{"compound": "HfWB", "space_group": "P3m1", "method": "DFT (PBEsol)", "lowest zone-center optical phonon frequency (negative if imaginary) [cm⁻¹]": 122.8}
{"compound": "cotunnite-type BaI₂", "observed": "volume = 42.18 Å³/atom (diffraction)", "method": "DFT (PBE)", "volume per atom [A^3/atom]": 44.0}
{"compound": "ZnHgTe2", "space_group": "R3m", "system": "+2% biaxial strain in the (0001) plane, other dimensions held", "method": "r2SCAN+SOC", "ΔE vs. the undeformed cell [meV/atom]": 7.805, "mean in-plane stress σ_∥ (positive = tensile) [GPa]": 1.872}
{"compound": "VTa₂N₃", "space_group": "P6̄m2", "method": "DFT-LDA", "heat of formation [eV/atom]": -1.54}
{"compound": "CaMn2Si2O8", "space_group": "P1", "method": "PBE+U", "a [Å]": 5.020, "b lattice parameter [Å]": 5.064, "lattice parameter c [Å]": 7.670}
{"compound": "InTeI", "space_group": "P2₁/c", "method": "r2SCAN+D3(BJ)", "electron effective mass [m_e]": 1.11}
{"compound": "BiCrO₃", "space_group": "P4mm", "system": "pressure: 6 GPa", "method": "DFT (PBEsol)", "remark": "doubtful", "electronic DOS in a window of about ±0.2 eV centered on the Fermi energy [states/eV per atom]": 0.082, "spin polarization ratio near the Fermi energy [%]": 80.52}
{"compound": "Mg₂TiGeO₆", "space_group": "R3", "system": "+3.6% isotropic strain within the (0001) plane", "method": "DFT (PBEsol)", "volume per atom [A^3/atom]": 10.5}
{"compound": "YSbTe₄", "space_group": "P6̄m2", "system": "pressure: 3 GPa", "method": "DFT (PBEsol)", "electronic DOS in a window of about ±0.2 eV centered on the Fermi energy [states/eV per atom]": 0.614}
{"compound": "Li2TaNbO6", "space_group": "P4/m", "system": "at 5 GPa", "method": "MACE-MPA-0 (machine-learned potential)", "volume per atom [A^3/atom]": 11.3}
{"compound": "BaAuInAs2", "space_group": "P3m1", "system": "+1.5% uniaxial strain along [0001]", "method": "MACE-MPA-0 (machine-learned potential)", "ΔE vs. the undeformed cell [meV/atom]": 0.769, "applied uniaxial stress (σ > 0 for tension) [GPa]": 0.576}
{"compound": "Pt₄Bi₇Sb", "space_group": "R3", "method": "r2SCAN meta-GGA", "remark": "doubtful: it includes the strain energy of another functional's geometry", "heat of formation [eV/atom]": -0.29}